NbAg4 (I4/m) was studied in vdW-DF2, where its electronic DOS in a window of about ±0.4 eV centered on the Fermi energy equals 0.952 states/eV per atom.
RhPd2In3 (P4/mmm) was studied in HSEsol+SOC, where its theoretical bandgap energy equals 0.00 eV.
Within r2SCAN+D3(BJ)-ATM, BeZnSe2 (Pmn2_1) is found to have an E_form of -0.87 eV/atom.
Within BEEF-vdW, In2Al2N3As (Cm) is found to have a V/N of 16.2 Å³/atom.
Sr2TiNbO6 (I4/m) (+3% [110] uniaxial strain, lateral dimensions fixed) was studied in PBEsol+DMFT, where its theoretical bandgap energy equals 0.00 eV.
Within PET-MAD-S 1.6 (machine-learned potential), Na2CdSiS3Te (Cm) is found to have a V/N of 25.3 Å³/atom.
Within hybrid DFT (HSE06), Ru2Rh (P-6m2) (remark: without LO-TO splitting) is found to have a highest phonon wavenumber at q = 0 (without LO–TO splitting) of 269 1/cm.
As measured, Nb2O5 (P2/m) has a Poisson's ratio of 0.32 (polycrystal, 295 K, sonic resonance). Within DFT (r2SCAN), Nb2O5 (niobium(V) oxide) (C2/m) is found to have a Voigt-Reuss-Hill Poisson ratio ν_VRH of 0.326, a v_L (polycrystal) of 5.129 km s⁻¹, a polycrystalline transverse sound velocity of 2.605 km s⁻¹ and a Debye temperature from elastic wave velocities of 336.6 K.
inverse perovskite La3InO was studied in SevenNet-l3i5 (machine-learned potential), where its bulk modulus B_0 equals 64 GPa.
Hf3SnSe8 (P2) was studied in MACE-MPA-0 (machine-learned potential), where its V/N equals 25.6 Å³/atom.
When NbPt2 (Immm) is measured, the volume is 15.60 Å³/atom (diffraction). NbPt2 (Immm) was studied in hybrid DFT (HSE06), where its V/N equals 15.6 Å³/atom.
Sn3Ge3Si2 (P3m1) was studied in SCAN+rVV10, where its electronic DOS in a window of about ±0.2 eV centered on the Fermi energy equals 0.057 states/eV per atom.
Within DFT-PBEsol, KMgSb (P4/nmm) is found to have an E_form of -0.59 eV/atom.
AlCu3 (P4/mmm) was studied in DFT (r2SCAN), where its ρ_0λ within the basal plane equals 7.054 10⁻¹⁶ Ω m² and its c-axis resistivity scaling figure of merit (ρ_0λ) equals 7.364 10⁻¹⁶ Ω m².
In experiments on unstrained Ba2V3O9 (P21), the volume is 14.70 Å³/atom (diffraction). Within DFT-PBEsol, Ba2V3O9 (P2_1) ([001] axis strained uniaxially by +0.75%) is found to have a V/N of 14.7 Å³/atom.
Within DFT (r2SCAN), SrCa2Se3 (P-3m1) is found to have a mass per unit volume of 4.035 g cm⁻³, a mean distance to the closest neighbouring atom of 3.010 Å, a length of lattice vector a of 4.281 Å, a lattice parameter c of 10.49 Å and a mean bond length between the Se site and its 6 nearest neighbours of 3.029 Å.